With DFT-r2SCAN, we obtain for Ag3 Cd4 F12 (Im-3, #204) a Curie point temperature of 3.9 K, a magnetic transition temperature (MFA) of 4.6 K, a Weiss temperature θW of 4.6 K and a magnon bandwidth W of 9.6 meV.
With DFT-r2SCAN, we obtain for 6H-zinc sulfide a shear modulus G of 35.7 GPa, a Young's modulus E of 92.9 GPa, a Poisson's ratio ν of 0.30, a ρ of 4.13 g/cm3, an inverse volume compressibility of 78.5 GPa and a universal elastic anisotropy index of 0.17. Experiment gives it a density of 4.099 g/cm³ (6H). Experiment gives ZnS (F-43m) a shear modulus of 30.9 GPa (isotropic average of measured elastic constants) and a Poisson's ratio of 0.28 (Cleartran grade). Experiment gives ZnS (phase not stated) a Young's modulus of 75 GPa (CVD material). Experiment gives ZnS (sphalerite, F-43m) a bulk modulus of 77.1 GPa (298 K, adiabatic, from single-crystal constants).
Calculations on Ba2Ir3AuSn4 (P-4m2) with DFT-r2SCAN yield a ΔEf of -0.49 eV atom⁻¹.
Calculations on Rh5 Sc6 Ti1 (Cmmm, #65) with DFT-r2SCAN yield a Vzz(Ti) of -3.57 ×10²¹ V/m², a Ti quadrupolar asymmetry parameter ηQ of 0.42, a size of the Ti NMR quadrupolar coupling CQ of 21.3 MHz and a highest NQR transition frequency for Ti of 4.49 MHz.
Calculations on gamma-Ni31Si12 with DFT-r2SCAN yield a shear modulus G of 75.7 GPa, a Young's modulus E of 204 GPa, a Poisson's ratio ν of 0.35, a ρ of 7.82 g/cm3, an inverse volume compressibility of 223 GPa and a universal elastic anisotropy index of 0.09. When Ni31Si12 (P321) is measured, the density is 7.56 g/cm³ (hexagonal, calculated from X-ray lattice constants). When Ni31Si12 (P321) is measured, the Young's modulus is 177 GPa (average for polycrystalline thin film).
Calculations on Co2 Rb4 S5 (P-1, #2) with r2SCAN+rVV10 yield a ΔEf of -0.97 eV atom⁻¹.
With DFT-r2SCAN, we obtain for Eu1 O6 Pd1 Te1 (P312, #149) a Fermi-level DOS including spin-orbit effects of 0.45 per eV per atom.
Calculations on Ga1 Ta2 (I4/mcm, #140) with DFT-r2SCAN yield a Fermi-level DOS including spin-orbit effects of 0.51 per eV per atom.